Simulation summary

According to PET-MAD-S 1.6 (machine-learned potential), the (100) facet of ordered Ta0.25Nb0.75N (space group #44) (thickness t = 4.4 Å) has a surface energy of 2.65 J/m2. According to r²SCAN, a neutral Ti antisite on the Mo site (TiMo) in C2MoTi (space group #166) (supercell of 28 atoms) has a mean outward shift of the defect site's first shell of neighbours of -0.018 Å and a largest shift of a host atom of 0.021 Å. According to r²SCAN, La4Hf3O12 (space group R-3) (remark: doubtful: it includes the strain energy of another functional's geometry) has a formation energy of -3.89 eV/atom. According to GGA-PBEsol, the (110) facet of zinc-blende beryllium telluride (thickness t = 7.9 Å) has an ionization energy of 5.33 eV. At the PET-MAD-S 1.6+D3(BJ) (machine-learned potential) level, ordered AlAs0.25P0.75 (space group #215) shows a longitudinal speed of sound in a polycrystal of 7.117 km/s, a transverse speed of sound in a polycrystal of 4.068 km/s and an elastic Debye temperature of 489.4 K. According to PBE+D3(BJ), the (010) facet of orthorhombic cesium lead bromide (space group #62) (thickness t = 4.5 Å) has an ionization energy of 6.19 eV. In the lab, CsPbBr3 (Pnma) shows an ionisation energy of 5.8 eV (film). According to GGA-PBE, the (010) facet of nickel monosilicide (space group #59) (thickness t = 11.4 Å) (remark: doubtful: it includes the strain energy of another functional's geometry) has a surface energy of 1.60 J/m2. According to rev-vdW-DF2, ordered Hf0.5Ti0.5S2 (space group #164) (remark: doubtful: the gap is so narrow that the bands may be crossed or inverted) has a theoretical band gap of 0.14 eV. At the GGA-PBEsol level, the (010) surface of FeB4 (space group Pnnm) (7.9 Å film) (remark: doubtful) shows a mean distance to the nearest neighbour of 1.740 Å, a distance between the film's outermost nuclei of 7.320 Å and a shortest distance between two atoms of 1.627 Å. At the GGA-PBEsol level, the (11-20) facet of N2NbTi (space group #187) (thickness t = 7.3 Å) shows a density of states within about 0.2 eV of the Fermi level of 0.539 states/eV per atom. At the GGA-PBEsol level, the (11-20) facet of Co3Ni2Ru (space group #156) (thickness t = 6.3 Å) shows a density of states within about 0.2 eV of the Fermi level of 1.363 states/eV per atom, a spin polarisation near the Fermi level of -52.74 % and a largest spin moment on one atom of 1.918 μB. At the GGA-PBEsol level, the (11-20) facet of lithium antimonate (space group #148) (thickness t = 10.4 Å) shows an ionization energy of 7.30 eV. According to GGA-PBEsol, a neutral Sc-site vacancy (VSc) in B2 AgSc (supercell of 32 atoms, under scandium-rich conditions) has a formation energy of 2.16 eV. According to HSE06@PBE, monoclinic gallium telluride (space group #12) has a theoretical band gap of 1.31 eV. In the lab, GaTe (C2/m) shows a band gap of 1.66 eV (298 K). At the MACE-MPA-0 (machine-learned potential) level, scandium oxysulfide (space group #139) shows a volume of 14.0 Å³/atom. Experiment gives Sc2O2S (P63/mmc) a volume of 13.43 Å³/atom (diffraction). At the GGA-PBE level, a neutral Pt antisite on the Te site (PtTe) in a sheet of ordered PtSe1.5Te0.5 (24-site supercell, all Δμ = 0 relative to the elemental phases) (remark: doubtful: it includes the strain energy of another functional's geometry) shows a formation energy of 0.97 eV.